formula  space group  method  volume [Å³/atom]  observed
Br3GaLa3  Pm-3m, No. 221  r2SCAN+rVV10  32.5  volume = 32.03 Å³/atom (diffraction)
BaBi6Nd  Fm-3m, No. 225  r2SCAN+rVV10  31.7  -
Ni2RbSe3  R-3m, No. 166  r²SCAN  24.2  -
Bi4K2Li2Na  I4/mmm, No. 139  r2SCAN+rVV10  27.8  -
F6FeLiNa2  Fm-3m, No. 225  r2SCAN+U  11.6  -
La2Hg2Cd12Zn3  C2/m  r²SCAN  21.6  -
As3CuLi4Mn2  P63/mmc, No. 194  r²SCAN  16.9  -
GaKPb2  P4/mmm, No. 123  r2SCAN+rVV10  33.0  -
monoclinic aluminum orthoniobate  C2/m, No. 12  r²SCAN  11.8  -
RbZr3C2O2  P63/mmc  r²SCAN  14.2  -
Sr3Hg6Cd5Te2  R-3m  r2SCAN+rVV10  27.2  -
CIrY  P42/mmc, No. 131  DFT-LDA  15.7  -
rutile-type ZrO2  P42/mnm  rev-vdW-DF2  12.9  ZrO2 (P21/c): volume = 11.70 Å³/atom (diffraction)
BeLiN  P21/c, No. 14  r²SCAN  8.4  volume = 8.58 Å³/atom (diffraction)
H4TaV  P3m1, No. 156  r²SCAN  7.0  -
La2ZnSnO6  R-3  r²SCAN  13.0  -
LiSn  Pmma, No. 51  r²SCAN  20.6  LiSn (P2/m): volume = 20.53 Å³/atom (diffraction)
LiAlBr4  I-4  r²SCAN  31.9  -
As10P4Sr3  P21/c, No. 14  r2SCAN+rVV10  25.1  -
CsCuMgS2  I-4m2, No. 119  r²SCAN  23.7  -
Br5Cd3I  Cm, No. 8  HSE06+D3  29.4  -
RbZnAs  P63/mmc  r2SCAN+rVV10  27.8  -
tellurium(IV) oxide  P21/c, No. 14  rev-vdW-DF2  15.4  TeO2 (P41212): volume = 14.66 Å³/atom (diffraction)
VCrB4  R3m  r²SCAN  8.1  -
H2O  Ibam  r2SCAN+rVV10  7.6  H2O (R-3): volume = 8.32 Å³/atom (diffraction)
B2Pt3Tc2  P-3m1, No. 164  GGA-PBEsol  12.2  -
OSbTbZn  P4/nmm, No. 129  r²SCAN  19.6  -
Lu2ReTc3  P63/mmc, No. 194  r²SCAN  17.7  -
AcBaTe2  P4/mmm, No. 123  r2SCAN+rVV10  39.4  -
Na4AuBi5  P4/mmm  r2SCAN+rVV10  27.3  -
lithium indium ditelluride  R-3m, No. 166  r2SCAN+rVV10  26.9  -
Br2Ca2S  P-3m1, No. 164  r2SCAN+rVV10  28.1  -